DFT results

MnO3Pb (space group P6_3mc, no. 186)
functional: r2SCAN+U
maximum magnetic moment on an individual atom: 2.55 μ_B
volume magnetization μ_0M: 0.00 T
energetic preference for ferromagnetism over the lowest-lying alternative ordering: -81 meV per magnetic atom

FeH2O2 (space group Cc, no. 9)
functional: r2SCAN+rVV10
maximum magnetic moment on an individual atom: 3.35 μ_B
volume magnetization μ_0M: 0.00 T
energetic preference for ferromagnetism over the lowest-lying alternative ordering: -3 meV per magnetic atom
measured: FeH2O2 (P-3m1): ordered moment 3.5 μB (for Fe, 10 K, neutron powder diffraction)

cristobalite-type BO4P, gap: HSE06
functional: the Bethe-Salpeter equation (on r2SCAN's bands)
Bethe-Salpeter binding energy E_b of the first singlet exciton: 1.386 eV
energy offset ΔE of the lowest optically bright exciton from the lowest singlet state: 676 meV
singlet–triplet energy gap ΔE_ST: 457.4 meV

B6Ni12Sr (space group R-3m, no. 166)
functional: r²SCAN
magnetic moment: 0.0 μB/atom

F6IK (space group R3, no. 146)
functional: HSE06
calculated E_gap: 5.9 eV

BeF4Ge (space group P2_1/m, no. 11)
functional: r²SCAN
V/N: 13 Å³/atom

LaO6PaRa2 (space group R-3, no. 148)
functional: r²SCAN
formation energy per atom: -3.5 eV per atom

Cl4Th (space group I4_1/amd, no. 141)
functional: r²SCAN
magnetic moment: 0.0 μB/atom